GeN$_{2}$Ti$_{4}$ (space group Cmcm, orthorhombic) by DFT-r2SCAN -> number of 3d electrons per titanium atom in filled states 2.8, E$_{F}$-referenced center of mass of the occupied Ti 3d partial DOS -2.62 eV, number of 4s electrons per germanium atom in filled states 1.4, E$_{F}$-referenced center of mass of the occupied Ge 4s partial DOS -9.68 eV, number of 4p electrons per germanium atom in filled states 3.2, E$_{F}$-referenced center of mass of the occupied Ge 4p partial DOS -3.43 eV
Li$_{3}$RaSb$_{2}$ (space group C2/m, monoclinic) by r2SCAN+rVV10 -> number of 5s electrons per antimony atom in filled states 1.7, mean energy of the filled antimony 5s states measured from the valence band edge -8.58 eV, number of 5p electrons per antimony atom in filled states 4.6, mean energy of the filled antimony 5p states measured from the valence band edge -1.76 eV
O$_{12}$P$_{4}$RbTb (space group P2$_{1}$/c, monoclinic) by DFT-r2SCAN -> volume 13 Å³ per atom [lab value: volume = 13.44 Å³/atom (298 K, diffraction)]
CaLa$_{4}$N$_{4}$ (space group I4/m, tetragonal) by DFT-r2SCAN -> lightness in the CIE L*a*b* color space 55, CIE 1976 a* coordinate -4, CIELAB b* -10, CIELAB chroma C* 11
Co$_{2}$CrIr (space group Ama2, orthorhombic) by DFT-r2SCAN -> Cr atomic magnetic moment μ(Cr) -2.67 Bohr magnetons, Ir atomic magnetic moment μ(Ir) 0.48 Bohr magnetons
K$_{4}$O$_{8}$TlY$_{3}$ (space group R$\bar{3}$m, rhombohedral) by DFT-r2SCAN -> electron eff. mass (ab plane) 0.35 m_e, electron effective mass along [001] 0.72 m_e
CrO$_{12}$W$_{3}$ (space group P1, triclinic) by DFT-r2SCAN -> volume 13 Å³ per atom
CePu3P4 (space group Cmmm) by DFT-r2SCAN -> Fermi-level DOS including spin-orbit effects 1.31 per eV per atom
tin monotelluride (space group P6$_{3}$/mmc, hexagonal) by r2SCAN+rVV10 -> bulk modulus K 43 GPa [lab value: SnTe (cubic, Fm-3m): bulk modulus = 45.7 GPa (single crystal, 80 K, from single-crystal elastic constants)]
F$_{6}$Ge$_{2}$Zn (space group C2/c, monoclinic) by r2SCAN+rVV10 -> calculated electronic band gap 4.6 eV
magnesium metatitanate (space group P$\bar{1}$, triclinic) by DFT-r2SCAN -> bandgap pressure coefficient α$_{P}$ 14.5 meV/GPa, calculated dE_g/d ln V -0.96 eV, calculated V(∂E$_{g}$^dir/∂V) -1.69 eV, incompressibility K 66.0 GPa [lab value: MgTiO3 (R-3): bulk modulus = 161 GPa (single crystal, high-pressure single-crystal X-ray diffraction)]
LaAlTe3 (space group Pnma) by r2SCAN+rVV10 -> volume 30 Å³ per atom